{"compound": "PbNb2O6", "space_group": "No. 162", "method": "a calculation of effective masses (r²SCAN on HSE06's structure, without spin-orbit coupling)", "mean hole mass in r2SCAN [mₑ]": 0.69, "density-of-states mass of the electrons [mₑ]": 2.76, "electron mass in the lightest direction [mₑ]": 0.96, "electron mass in the heaviest direction [mₑ]": 1.30, "electrons' distance to the next band at their edge [eV]": 0.51, "density-of-states mass of the holes [mₑ]": 0.68}
{"compound": "K2PdIF3", "space_group": "No. 38", "method": "r2SCAN", "energy of formation [eV/atom]": -2.04}
{"compound": "RhPd2CdPb2", "space_group": "No. 65", "method": "r2SCAN", "density [g/cm³]": 11.02, "energy above competing phases [meV/atom]": 59, "cohesive energy [eV/atom]": 3.63, "states at Fermi level [per eV per atom]": 0.38}
{"compound": "HfGeO4", "space_group": "I41/a", "measured": "volume 10.34 Å³/atom (diffraction)", "method": "r²SCAN+rVV10", "volume [Å³/atom]": 10.3}
{"compound": "MgGaSbSe", "space_group": "No. 31", "method": "PBE", "volume [Å³/atom]": 28.8}
{"compound": "SrSb2S4", "space_group": "No. 166", "method": "r²SCAN+rVV10", "remark": "without LO-TO splitting", "top optical phonon [cm-1]": 283}
{"compound": "GaCr3S6", "space_group": "R3", "method": "HSE06", "computed least direct gap [eV]": 1.94}
{"compound": "BiPO4", "space_group": "C2", "measured": "BiPO4 (P21/m): density 6.323 g/cm³", "method": "r2SCAN", "density [g/cm³]": 6.21, "energy above competing phases [meV/atom]": 19, "cohesive energy [eV/atom]": 4.91}
{"compound": "LiGe2As3", "space_group": "No. 9", "method": "HSE06", "computed least direct gap [eV]": 0.97, "density [g/cm³]": 4.56}
{"compound": "LiScS2", "space_group": "No. 166", "method": "HSE06", "computed least direct gap [eV]": 3.64}
{"compound": "Bi(IO3)2Cl", "space_group": "P3", "method": "r2SCAN", "density [g/cm³]": 4.70, "energy above competing phases [meV/atom]": 63, "cohesive energy [eV/atom]": 2.86}
{"compound": "SnSb2Te3I2", "space_group": "R-3m", "method": "r²SCAN+rVV10", "density [g/cm³]": 5.80, "energy above competing phases [meV/atom]": 7, "cohesive energy [eV/atom]": 2.70}
{"compound": "CaCdSbBr", "space_group": "No. 164", "method": "a calculation of effective masses (r²SCAN on HSE06+D3's structure, without spin-orbit coupling)", "remark": "or more", "hole mass in the heaviest direction [mₑ]": 50}
{"compound": "BaAu5", "space_group": "No. 191", "method": "PBEsol", "energy of formation [eV/atom]": -0.44}
{"compound": "MoP2Se2", "space_group": "No. 194", "method": "r²SCAN+D4", "net moment [μB/atom]": 0.00}
{"compound": "Li2Mg2HgCd5", "space_group": "No. 166", "method": "r2SCAN", "width of the hyperbolic range of photon energy [eV]": 0.00, "chroma C*": 3, "lightness L*": 91, "redness a*": -1, "yellowness b*": -2, "least plasma energy over polarisations [eV]": 6.55}